24R-SiC (R3m): theory against experiment

### Band gap
| source | value | notes |
|---|---|---|
| HISS | 3.13 eV | calculated |
| LDA | 1.67 eV | calculated |
| PBE | 1.73 eV | calculated |
| rSCAN | 2.12 eV | calculated |
| PBEsol | 1.60 eV | calculated |
| r2SCAN | 2.10 eV | calculated |
| WC | 1.63 eV | calculated |
| mBJ | 2.68 eV | calculated |
| r²SCAN+rVV10 | 2.05 eV | calculated |
| r²SCAN+D3(BJ) | 2.10 eV | calculated |
| r²SCANh | 2.70 eV | calculated |
| vdW-DF-C09 | 1.67 eV | calculated |
| HSE06 | 2.61 eV | calculated |
| TASK | 2.38 eV | calculated |
| experiment | 2.73 eV | 24R, indirect, exciton energy gap, free-exciton binding energy not added, low temperature, optical absorption and luminescence |
| experiment | 2.73 eV | 24-layer polytype, the lowest indirect exciton gap, at an unstated temperature |